When Mn3AlC (Pm-3m) (compare: mixture) is calculated with RPBE, the V<sub>RPBE</sub> is 11.41 Å^3/atom, the ΔE<sub>f</sub> (RPBE) is -0.161 eV atom⁻¹ and the highest RPBE on-site magnetic moment is 1.61 μ_B.

We ran r²SCAN on LaPb<sub>7</sub> (P4/mmm) and found that its bulk modulus B<sub>0</sub> is 48 GPa.

We ran r²SCAN+rVV10 on half-Heusler HfIrSb (F-43m) and found that its cell volume per atom is 20.6 Å^3/atom.

We ran r²SCAN+D4 on BS (P-62c) and found that its formation enthalpy is -0.47 eV atom⁻¹.

When LaBiGa2O6 (Cmc21) is calculated with r²SCAN, the cell volume per atom is 12.7 Å^3/atom.

When Tl<sub>2</sub>WO<sub>4</sub> (P2<sub>1</sub>2<sub>1</sub>2<sub>1</sub>) is calculated with HSE, the computed smallest direct gap is 4.26 eV.

We ran r²SCAN on ZrRe<sub>15</sub>O<sub>32</sub> (C2) and found that its cell volume per atom is 10.6 Å^3/atom.

When Ta<sub>2</sub>Co<sub>5</sub>Rh (P4/mmm) is calculated with r²SCAN, the magnetic moment per atom is 0.46 μB/atom.

When spinel MnV<sub>2</sub>O<sub>4</sub> is calculated with r²SCAN, the formation enthalpy is -2.48 eV atom⁻¹.

When Ca<sub>3</sub>V<sub>17</sub>O<sub>20</sub> (R-3m) is calculated with r²SCAN+U, the energy relative to competing phases is 41 meV atom⁻¹.

We ran r²SCAN+U on the V<sub>O</sub><sup>×</sup> defect in Hg<sub>2</sub>Ti<sub>3</sub>Ta<sub>2</sub>O<sub>13</sub> (C2/c) (under oxygen-rich conditions) and found that its E<sub>f</sub> is 0.80 eV.

We ran r²SCAN on Sc6Zr14CdB38Bi (P3m1) and found that its formation enthalpy is -0.98 eV atom⁻¹.

We ran r²SCAN on WGa<sub>2</sub> (Cmcm) and found that its density ρ is 11.88 g/cm³, its energy relative to competing phases is 127 meV atom⁻¹, its atomisation energy per atom is 4.50 eV atom⁻¹ and its DOS at E<sub>F</sub> is 0.25 per eV per atom.

When Nb7C6 (R-3) is calculated with GGA-PBEsol, the formation enthalpy is -0.67 eV atom⁻¹.

We ran HSE06+D3 on Cd(OH)Cl (P-3m1) and found that its cell volume per atom is 15.0 Å^3/atom. Experimentally, Cd(OH)Cl (P63mc) has a volume of 14.87 Å³/atom (diffraction).

We ran r²SCAN+rVV10 on Y<sub>3</sub>Ge<sub>5</sub>Br (Cmcm) and found that its formation enthalpy is -0.88 eV atom⁻¹.

We ran HSE on Ca<sub>7</sub>Ge<sub>2</sub>S<sub>6</sub> (R-3m) and found that its computed smallest direct gap is 1.57 eV and its computed band gap in the presence of spin-orbit coupling is 1.10 eV.

When NiGe<sub>64</sub> (R-3m) is calculated with r²SCAN, the magnetic moment per atom is 0.00 μB/atom.

We ran HSE on MoSeS (Pnnm) and found that its computed E<sub>gap</sub> is 1.58 eV. In experiments on MoSeS (P3m1), the optical gap is 1.68 eV (film, 1 layer, photoluminescence).

We ran r²SCAN+rVV10 on a (11-20) slab of Cu<sub>3</sub>Sn (P6<sub>3</sub>/mmc) and found that its work function φ is 4.65 eV.

When Ca3La2Sb3O14 (C2/m) is calculated with r²SCAN (remark: 62% if the elements aren't told apart), the area fraction of the dominant facet family in the Wulff shape is 41 %.

When CdZn2Sn3N6 (C2) is calculated with r²SCAN+rVV10, the density ρ is 6.73 g/cm³, the energy relative to competing phases is 43 meV atom⁻¹ and the atomisation energy per atom is 3.70 eV atom⁻¹.

We ran PET-MAD, by classical dynamics on Cu<sub>2</sub>S (Cmcm) (element: Cu, temperature: 600, vacancies: 0) and found that its log10 of the Cu tracer diffusivity (or its upper bound) at 600 K in the defect-free crystal from universal MLIP molecular dynamics is -4.98 cm²/s and its activation energy for Cu diffusion in the perfect crystal from MD with a universal potential is 0.19 eV.

When CaY<sub>2</sub>Se<sub>4</sub> (I-42d) is calculated with r²SCAN+rVV10, the shear elastic modulus is 34 GPa and the E-modulus is 86 GPa.

We ran r²SCAN on wurtzstannite Cu<sub>2</sub>MnGeSe<sub>4</sub> and found that its shear elastic modulus is 24 GPa and its E-modulus is 64 GPa.

When LiAc2AgO4 (P4/mmm) is calculated with r²SCAN, the computed E<sub>gap</sub> is 1.26 eV.

We ran r²SCAN+rVV10 on ordered InAs<sub>0.5</sub>P<sub>0.5</sub> (I-42d) and found that its computed E<sub>gap</sub> is 0.59 eV.

We ran GGA-PBEsol on LiPt2Be (Fm-3m) and found that its formation enthalpy is -0.68 eV atom⁻¹.

We ran r²SCAN on the (0001) surface of Hf12Ga4Sn5B12 (P321) (remark: on (0001), O next to Ga, H to Sn) and found that its E<sub>a</sub>(H<sub>2</sub>O(g) dissociative adsorption, r2SCAN) is 0.07 eV, its ΔE‡_diss(H<sub>2</sub>O*, r²SCAN) is 0.73 eV, its r2SCAN TS energy for H<sub>2</sub>O dissociation relative to the gas-phase molecule and clean surface is 0.07 eV and its r2SCAN energy of H<sub>2</sub>O fragments coadsorbed on neighboring sites is -0.53 eV.

We ran r²SCAN+rVV10 on CoSc<sub>2</sub>SbI<sub>2</sub> (P3m1) (nonmagnetic calculation) and found that its cell volume per atom is 27.6 Å^3/atom.

When Mg<sub>3</sub>GeTa<sub>6</sub>O<sub>20</sub> (Cmm2) is calculated with HSE, the formation enthalpy is -2.82 eV atom⁻¹.

When CdZn<sub>2</sub>Sn<sub>3</sub>O<sub>9</sub> (P3c1) is calculated with r²SCAN, the cell volume per atom is 11.7 Å^3/atom.